At the DFT-PBEsol level, orthorhombic ScInN2 [Pmmn, orthorhombic] shows a computed E_gap of 1.7 eV.
According to DFT-PBEsol, a 2D form of VSn2SSe5 has a computed E_gap of 0.0 eV.
At the HSEsol level, H4MnO2BrCl [Cm] (remark: not the ground state) shows a computed E_gap of 4.5 eV.
When CaF2 (Fm-3m) is measured, the band gap is 12.0 eV (approximate value). At the DFT-PBE level, alpha-CaF2 shows a computed E_gap of 7.1 eV.
According to PBE+D3(BJ), the (11-20) surface of Hg3S2Te [P3m1] (8.8 Å film) has a computed E_gap of 0.8 eV.
According to DFT-PBE, the (11-20) surface plane of 2H delafossite CuInO2 (d_slab = 5.0 Å) has a computed E_gap of 0.3 eV.
According to DFT-PBE, orthorhombic TiGeO4 [Cmmm, orthorhombic] has a computed E_gap of 1.2 eV.
Measurements on bulk InS (Pnnm) find a band gap of 1.9 eV (single crystal, 300 K, optical measurements). According to revPBE+D3(BJ), a 2D form of hexagonal InS [P63/mmc, hexagonal] (2-layer) has a computed E_gap of 1.5 eV.